DFT results

| Formula | Symmetry | System | Functional | Volume per atom [Å³ per atom] | lab value |
|---|---|---|---|---|---|
| rocksalt silver monochloride | - | under biaxial strain of +3% in the (110) plane | PBE+D3(BJ) | 21.5 | unstrained AgCl (Fm-3m): volume 21.33 Å³/atom (diffraction) |
| Zn2SeS | P3m1 | P3m1 order with 25% unlike pairs | Stillinger-Weber (force field) | 21.3 | - |